Simulation summary

When ZnTe (F-43m) is measured, the volume is 28.22 Å³/atom (diffraction). With r2SCAN, we obtain for rock-salt ZnTe a cell volume per atom of 24 Å³ per atom.
Calculations on monoclinic CsFeTe<sub>2</sub> [C2/c] with MS2 yield a net magnetization of 0.0 Bohr magnetons per atom.
With MACE-MPA-0 (machine-learned potential), we obtain for tetragonal Ti<sub>6</sub>ZnAlC<sub>2</sub> [P4/mmm] a lowest zone-center optical phonon frequency (negative if imaginary) of 109.8 1/cm.
Calculations on Co4Ti4Si7 [I4/mmm] with PBE yield a net magnetization of 0.0 Bohr magnetons per atom.
With PBE, we obtain for orthorhombic Sc<sub>2</sub>GaAl<sub>2</sub>P<sub>5</sub> [Imm2] (remark: doubtful: it includes the strain energy of another functional's geometry) an E<sub>f</sub> of -0.7 eV per atom.
With PBEsol, we obtain for MnFePtNi5 [Imma] a DOS within ~0.4 eV of E<sub>F</sub> of 0.842 states/eV per atom, a spin polarisation of the electronic states near the Fermi level of -19.25 %, a highest spin moment of any atom of 3.292 μ_B and an energy per atom referenced to the Amm2 atomic arrangement of -0.825 meV atom⁻¹.
With PBEsol, we obtain for α-Si<sub>3</sub>N<sub>4</sub> (under biaxial strain of -0.5% in the (10-10) plane) a strain energy E<sub>s</sub> of 0.771 meV atom⁻¹ and an average in-plane normal stress (+ tensile, − compressive) of -2.320 GPa.
With PBE, we obtain for CrTi2N3 [P-3m1] a cell volume per atom of 9 Å³ per atom.
With MACE-MPA-0 (machine-learned potential), we obtain for monoclinic GeSi<sub>2</sub>N<sub>4</sub> [Cc] (under biaxial strain of -3% in the (001) plane) a cell volume per atom of 10 Å³ per atom.
With CHGNet 0.3.0 (machine-learned potential), we obtain for a 2D sheet of NaGaSSe (remark: without LO-TO splitting) a maximum zone-center phonon frequency (no LO-TO splitting) of 206 1/cm.
Calculations on hexagonal Zr<sub>6</sub>NiTe<sub>2</sub> [P-62m] (under biaxial strain of +1.2% in the (0001) plane) with PBEsol yield a DOS within ~0.2 eV of E<sub>F</sub> of 0.631 states/eV per atom, a strain energy E<sub>s</sub> of 4.204 meV atom⁻¹ and an average in-plane normal stress (+ tensile, − compressive) of 2.677 GPa.
With r2SCAN, we obtain for tetragonal MnFePtNi<sub>9</sub> [P4mm] (under biaxial strain of +2% in the (110) plane) a theoretical band-gap energy of 0.0 eV.
Experiment gives MgO (Fm-3m) a transverse speed of sound of 6.041 km/s and a Debye temperature of 942 K (298 K, from elastic constants, sound velocities). Experiment gives MgO (periclase, Fm-3m) a longitudinal speed of sound of 9.7 km/s (298 K, isotropic aggregate (VRH)). Experiment gives MgO (rock salt, Fm-3m) a Poisson's ratio of 0.184 (293 K, Hill average of single-crystal constants, resonance). Calculations on wurtzite MgO [P63mc] with PBEsol yield an elastic stiffness c33 of 105.0 GPa, an elastic stiffness c44 of 61.56 GPa, a ν<sub>VRH</sub> of 0.339, a polycrystalline longitudinal sound velocity of 7.715 km s⁻¹, a transverse elastic wave velocity in the polycrystal of 3.811 km s⁻¹ and a Debye characteristic temperature from elastic data of 558.9 K.
Calculations on MgZn3O4 [P3m1] with r2SCAN yield a cell volume per atom of 12 Å³ per atom.
Calculations on Lu2Pt8GaSb [R3m] (at 10 GPa) with PBEsol yield a volume change of -5.093 %.
With PBE, we obtain for TiNbCo4 [F-43m] a cell volume per atom of 12 Å³ per atom.
Calculations on trigonal InGa<sub>3</sub>Se<sub>3</sub>S [P3m1] (+1.5% [0001] uniaxial strain, lateral dimensions fixed) with PBE+D3(BJ) yield an average nearest-neighbor distance ⟨d<sub>NN</sub>⟩ of 2.484 angstrom, a smallest first-neighbour distance of gallium of 2.450 angstrom and a d<sub>max</sub> from Ga to its first coordination shell of 2.630 angstrom.
With PBE, we obtain for GeSiN2O [Cm] (-1.5% uniaxial strain along [010]) a d<sub>max</sub> from Ge to its first coordination shell of 1.860 angstrom and a strain averaged over the two transverse directions of 0.345 %.
Calculations on tetragonal Pb<sub>2</sub>SnNb<sub>3</sub>O<sub>9</sub> [P4/mmm] with SevenNet-l3i5 (machine-learned potential) yield a G<sub>Hill</sub> of 55.82 GPa, a polycrystalline Young's modulus (Hill) of 150.8 GPa, an elastic stiffness c11 of 304.8 GPa, an elastic stiffness c12 of 101.5 GPa, an elastic stiffness c13 of 101.1 GPa and an elastic stiffness c33 of 303.6 GPa.
With MACE-MPA-0+D3(BJ) (machine-learned potential), we obtain for tetragonal LaLuAl<sub>2</sub>O<sub>6</sub> [I-42m] a cell volume per atom of 10 Å³ per atom.
With MACE-MPA-0 (machine-learned potential), we obtain for orthorhombic MgZn<sub>2</sub>O<sub>3</sub> [Cmc2<sub>1</sub>] a cell volume per atom of 12 Å³ per atom.
Calculations on trigonal AuCuSnBi [P3m1] with PW91 yield an E<sub>f</sub> of -0.1 eV per atom.
Calculations on trigonal AlZrN<sub>2</sub> [P-3m1] with PBEsol yield a cell volume per atom of 10 Å³ per atom.
With PBEsol, we obtain for tetragonal Ba<sub>2</sub>HfZrO<sub>6</sub> [P4/mmm] (-1% [110] uniaxial strain) a cell volume per atom of 14 Å³ per atom.